First-principles data

| Formula | Space group | System | experimental value | Method | Calculated band gap [eV] |
|---|---|---|---|---|---|
| Cu-In compound CuIn | P3m1 | lattice fixed to that of AgIn | - | DFT-PBEsol | 0.00 |
| Ga₂In₂Se₃Te | - | two-dimensional structure | - | HSE06@PBE | 1.84 |
| stannite Cu₂GeSe₄Zn | I4̄2m | +3% (001) biaxial strain | unstrained Cu2GeSe4Zn (I-4): band gap 1.38 eV (powder, diffuse reflectance) | DFT (LDA) | 0.00 |
| 4H-SZn | - | P63mc symmetry prior to optimization | band gap 3.85 eV (4H) | HSEsol | 3.39 |
| GeIn₂O₇Si | Cm | under biaxial strain of +1.6% in the (100) plane, other dimensions fixed | - | HSE06@PBE | 3.98 |
| CdGeP₂ | R3m | +3% (0001) biaxial strain | unstrained CdGeP2 (I-42d): band gap 1.8 eV (0 K) | r²SCAN+D3(BJ) | 0.00 |
| InTlSe2 | I4/mcm | +1.5% biaxial strain in the (001) plane, other dimensions held | unstrained InTlSe2 (I4/mcm): band gap 1.1 eV | DFT (LDA) | 0.00 |
| barium strontium niobium oxide (BaSr₂Nb₃O₉) | P4/mmm | +0.8% (110) biaxial strain | - | SCAN | 0.00 |
| CN₃Nb₃Zr | Pm | - | - | DFT (r2SCAN) | 0.00 |
| AlCu | P4/mmm | - | AlCu (C2/m): band gap 0 eV (metallic, no gap) | DFT (r2SCAN) | 0.00 |
| As₄Cl₃P₃ | Pc | +2.25% (001) biaxial strain | - | PBE+D3 | 0.64 |
| Pb3SnNb2O9 | P4/mmm | - | - | vdW-DF2 | 0.00 |